Calculated properties

formula	space group	system	method	remark	result	experimental value
ordered Cd0.5Zn0.5Se	R3m, rhombohedral	(11-20) surface plane, t_film = 4.1 Å	HSE06@PBE	-	computed minimum direct band gap 3.003 eV	bulk Cd0.5Zn0.5Se (alloy, F-43m): band gap = 2.1 eV (experimental value quoted from Adachi's 2009 compilation)
BiSbSeTe2	R3m, rhombohedral	sheet, 2L	RPBE+D3	-	computed band-gap energy 0.51 eV	-
ordered Ta0.75Nb0.25Se2	P-6m2, hexagonal	I(Se) center (site 3 of 4), with 4.17% iodine	PBE+D3(BJ)	-	unit-cell parameter a 3.434 Å; lattice parameter c 24.75 Å; average nearest-neighbor distance at the 3-coordinate dopant site 2.814 Å; relative variation of the volume per atom 1.683 %	-
3R-MoS2	R3m, rhombohedral	sheet, 1-layer-thick film	rev-vdW-DF2	-	cleavage energy 0.37 J/m2	-
Si2CGe	P3m1, trigonal	(11-20) surface plane, t_film = 5.2 Å	PBE	-	DOS within ~0.2 eV of E_F 0.491 states/eV per atom	-
CaSeO4	I41/a, tetragonal	H(O) center, 1 out of 16	r2SCAN	-	computed largest eigenvalue gap in the neighborhood of the Fermi level 1.636 eV; computed gap between the highest occupied and lowest unoccupied levels 1.636 eV	-
ordered WSe1.25S0.75	Cm, monoclinic	-	LDA	-	computed largest eigenvalue gap in the neighborhood of the Fermi level 0.833 eV; computed gap between the highest occupied and lowest unoccupied levels 0.833 eV	-
Cs2O	R-3m, rhombohedral	(11-20) surface plane, t_film = 8.5 Å	r2SCAN	-	computed minimum direct band gap 0.883 eV	bulk Cs2O (R-3m): smallest direct gap = 2.2 eV (powder, 4.2 K, optical absorption)
WAs2	C2/m, monoclinic	-	PET-MAD-S 1.6 (machine-learned potential)	-	volume per atom 17.1 Å³/atom	-
Pb3SnO4	Pm, monoclinic	sheet, 1-layer-thick film	LDA	-	cleavage energy 0.32 J/m2	-
Ag3Al4	I4/mmm	-	r2SCAN	-	DOS within ~0.4 eV of E_F 0.287 states/eV per atom	-
MgTe	F-43m, cubic	(110) surface plane, t_film = 9.2 Å	PBE	-	γ_surf 0.31 J/m2	-
LaYNb2O8	C2	neutral O vacancy (site 3 of 4), 24-atom cell	PBE	-	average outward displacement of the defect's nearest neighbors -0.081 Å; displacement d_max of the most displaced host atom 0.188 Å	-
tetradymite-type Bi2Se2Te	-	sheet, 3L	LDA	-	CBM depth below vacuum 5.01 eV	-
B2 TiZn	-	(110) surface plane, t_film = 4.4 Å	optB88-vdW	-	E_vac − E_F 4.41 eV	-
ordered In0.25Al0.75N	P3m1, trigonal	-	LDA	doubtful: it includes the strain energy of another functional's geometry	E_f -1.29 eV per atom	-
SrCu2Sb2	P4/nmm, tetragonal	(100) surface plane, t_film = 9.2 Å	r2SCAN	-	E_vac − E_F 4.11 eV	-
chalcopyrite MgGeP2	-	(110) surface plane, t_film = 4.1 Å	PBE	-	CBM depth below vacuum 4.27 eV	-
Pt2CdSn	P-6m2, hexagonal	(11-20) surface plane, t_film = 6.2 Å	LDA	-	E_vac − E_F 4.77 eV	-
ordered In0.5Ga0.5N	R-3m, rhombohedral	-	PBEsol	-	computed minimum direct band gap 0.609 eV	In0.5Ga0.5N (alloy, wurtzite, P63mc): band gap = 1.75 eV (film, 295 K, optical absorption)
ordered GaTe0.5S0.5	-	sheet	PBE	-	E_f -0.48 eV per atom	-
AgCuAs2S2	Pmn21, orthorhombic	(100) surface plane, t_film = 7.8 Å	PBE	-	γ_surf 0.32 J/m2	-
H2InCrO4	Pm	neutral Cr-on-In antisite, 32-atom cell	PBE	-	net μ_spin per cell 15 μ_B; maximum site-projected spin moment 2.879 μ_B	-
ordered Mg0.5Cd0.5S	P3m1, trigonal	(11-20) surface plane, t_film = 4.1 Å	PBE	-	ionisation energy 6.44 eV	-